{"formula": "Rb2CdSbH", "sg": "P21/m", "xc": "HSE", "calculated direct gap Eg,dir [eV]": 2.088}
{"formula": "InGaSe2", "sg": "Pmm2", "case": "sheet, 1 layer", "xc": "r²SCAN+D3(BJ)", "calculated direct gap Eg,dir [eV]": 2.260}
{"formula": "rhombohedral ZnInPS", "sg": "#160", "xc": "HISS", "calculated direct gap Eg,dir [eV]": 2.075, "hole eff. mass (directional harmonic avg.) [mₑ]": 0.271}
{"formula": "monoclinic SrSnS₂", "sg": "#11", "case": "(010) facet, 4.1 Å slab", "xc": "HSE", "calculated direct gap Eg,dir [eV]": 2.688}
{"formula": "monoclinic RbZnI₃", "sg": "#12", "case": "(001) facet, 5.8 Å slab", "xc": "HSE", "calculated direct gap Eg,dir [eV]": 4.764}
{"formula": "orthorhombic Sn₂Se₃", "sg": "#62", "case": "(010) facet, 8.0 Å slab", "xc": "HSE03", "remark": "doubtful: the cells may differ in a second way, such as a distortion that only some of them made, so their differences needn't come from the stated change", "calculated direct gap Eg,dir [eV]": 2.232}
{"formula": "In2BiTe", "sg": "Cmcm", "case": "(001) surface, 12.3 Å film", "xc": "HSE", "calculated direct gap Eg,dir [eV]": 0.343}
{"formula": "BeCdSe2", "sg": "Pmc21", "case": "(110) surface, 13.5 Å film", "xc": "HSE", "calculated direct gap Eg,dir [eV]": 2.764}
{"formula": "tetragonal Sr₂Sb₂Te", "sg": "#139", "case": "(101) facet, 4.2 Å slab", "xc": "HSE", "calculated direct gap Eg,dir [eV]": 0.938}
{"formula": "CsKSiH6", "sg": "F-43m", "case": "(110) surface, 11.4 Å film", "xc": "HSE", "calculated direct gap Eg,dir [eV]": 3.190}
{"formula": "tetragonal Ag₂AuVS₄", "sg": "#121", "case": "(100) facet, 8.3 Å slab", "xc": "HSE", "calculated direct gap Eg,dir [eV]": 0.833}
{"formula": "rhombohedral K₅CuSb₂", "sg": "#166", "xc": "GGA-PBEsol", "calculated direct gap Eg,dir [eV]": 0.998}
{"formula": "monoclinic ZnWO₄", "sg": "#14", "case": "(010) facet, 7.0 Å slab", "xc": "HSE", "calculated direct gap Eg,dir [eV]": 3.640}
{"formula": "rhombohedral LuCuO₂", "sg": "#166", "case": "(112̄0) facet, 5.1 Å slab", "xc": "HSE", "calculated direct gap Eg,dir [eV]": 3.069}
{"formula": "trigonal P", "sg": "#164", "case": "2D form, 2 ML", "experiment": "P (Cmce): optical gap 0.83 eV (nanostructure, 3 layers, 77 K, polarised reflectance)", "xc": "r²SCAN+D3(BJ)", "calculated direct gap Eg,dir [eV]": 1.971}
{"formula": "CaCdPH", "sg": "P63mc", "case": "(11-20) surface, 10.5 Å film", "xc": "HISS", "calculated direct gap Eg,dir [eV]": 2.437}
{"formula": "In2Ga2Se3Te", "sg": "Pm", "case": "sheet, 1 layer", "xc": "HSE06+D3", "calculated direct gap Eg,dir [eV]": 2.310}
{"formula": "monoclinic SrZrO₃", "sg": "#15", "case": "(010) facet, 10.0 Å slab", "xc": "r²SCAN", "calculated direct gap Eg,dir [eV]": 3.410}
{"formula": "tetragonal Pb₄SnS₅", "sg": "#87", "case": "(100) facet, 18.6 Å slab", "xc": "HISS+SOC", "remark": "doubtful: the cells may differ in a second way, such as a distortion that only some of them made, so their differences needn't come from the stated change", "calculated direct gap Eg,dir [eV]": 1.397}
{"formula": "monoclinic BiSb₂GaSe₆", "sg": "#8", "case": "2D form, 3 ML", "xc": "HSEsol+SOC", "calculated direct gap Eg,dir [eV]": 0.952}
{"formula": "triclinic CaSbO₄", "sg": "#2", "xc": "HSE", "calculated direct gap Eg,dir [eV]": 4.543}
{"formula": "orthorhombic InGaPAs", "sg": "#25", "case": "(010) facet, 10.2 Å slab", "xc": "HSE", "calculated direct gap Eg,dir [eV]": 1.499}
{"formula": "monoclinic CuAlSSe", "sg": "#9", "case": "(010) facet, 3.8 Å slab", "xc": "HISS", "calculated direct gap Eg,dir [eV]": 4.200}
{"formula": "rhombohedral PbAt₂", "sg": "#166", "xc": "rev-vdW-DF2", "calculated direct gap Eg,dir [eV]": 1.461}